DFT results

## lithium metatantalate (LiTaO3) (C2/m, no. 12)
PBEsol results
average volume per atom: 11.9 A^3/atom
experiment: LiTaO3 (R3c): volume = 10.57 Å³/atom (293 K, diffraction)

## Sr2ZrMnO6 (strontium zirconium manganese oxide) (P4/mmm, no. 123)
PBE results
remark: not the ground state
average volume per atom: 12.8 A^3/atom

## MnSiSb2 (P3m1, no. 156)
PBEsol results
average volume per atom: 26.5 A^3/atom

## LiCaGaAs2 (P3m1)
PET-MAD-S 1.6 (machine-learned potential) results
average volume per atom: 21.3 A^3/atom

## BaSrZr2O6 (barium strontium zirconium oxide) (Pmn2_1, no. 31)
rigid-ion Morse (force field) results
average volume per atom: 14.5 A^3/atom

## Sc3AlN4 (C2/m)
PET-MAD-S 1.6 (machine-learned potential) results
average volume per atom: 10.6 A^3/atom

## Pb5S4Se (R-3m)
PBE results
average volume per atom: 27.6 A^3/atom

## cinnabar-type mercury(II) selenide
PBEsol results
average volume per atom: 25.4 A^3/atom
experiment: HgSe (F-43m): volume = 28.07 Å³/atom (diffraction)

## molybdenum(IV) oxide (MoO2) (Fd-3m, no. 227)
SevenNet-l3i5 (machine-learned potential) results
average volume per atom: 15.2 A^3/atom
experiment: MoO2 (P21/c): volume = 10.83 Å³/atom (diffraction)

## TiW2 intermetallic (Cmmm, no. 65)
r2SCAN results
average volume per atom: 15.9 A^3/atom

## W2MoSi6 (tungsten molybdenum silicide) (C222, no. 21)
PBEsol results
average volume per atom: 13.3 A^3/atom

## Mg3CdO4 (C2/m)
PBE results
average volume per atom: 10.6 A^3/atom